Ba2CaCuFe2F14 (C2/c): calculated and measured properties

### Volume
| source | value | notes |
|---|---|---|
| r2SCAN+U | 13.69 Å³/atom | calculated |
| expt. | 13.65 Å³/atom | diffraction |